Computed values

| compound | symmetry | case | theory | result | experiment |
|---|---|---|---|---|---|
| rhombohedral ScIn₂GaO₆ | R3 | biaxially strained by +1% in the (0001) plane | PBE | lattice constant a 5.461 Å; unit-cell edge length c 14.25 Å; crystallographic density Dx 5.960 g/cm³; average nearest-neighbor distance ⟨dNN⟩ 2.080 Å; shortest bond length from In to its first coordination sphere 2.138 Å; largest In–ligand distance in the first coordination shell 2.332 Å | - |
| trigonal ordered Si₀.₅Ge₀.₂₅Sn₀.₂₅ | P3m1 | uniaxial strain ε = +3% along [112̄0] | LDA | lattice constant a 4.032 Å; unit-cell edge length c 13.28 Å; crystallographic density Dx 4.309 g/cm³; average nearest-neighbor distance ⟨dNN⟩ 2.427 Å; shortest bond length from Ge to its first coordination sphere 2.372 Å; largest Ge–ligand distance in the first coordination shell 2.632 Å | - |
| TaNbCN | R3m | - | PBEsol | lattice constant a 3.127 Å; unit-cell edge length c 15.36 Å; crystallographic density Dx 11.49 g/cm³; average nearest-neighbor distance ⟨dNN⟩ 2.179 Å | - |
| Ru2B3 | P63/mmc | -0.5% biaxial strain in the (0001) plane | PBEsol | lattice constant a 2.877 Å; unit-cell edge length c 12.78 Å; crystallographic density Dx 8.507 g/cm³; average nearest-neighbor distance ⟨dNN⟩ 2.038 Å; shortest bond length from B to its first coordination sphere 1.836 Å; largest B–ligand distance in the first coordination shell 2.175 Å | unstrained Ru2B3 (P63/mmc): a = 2.905, c = 12.816 Å (neutron powder diffraction); unstrained Ru2B3 (hexagonal, P63/mmc): density 8.32 g/cm³ (theoretical density) |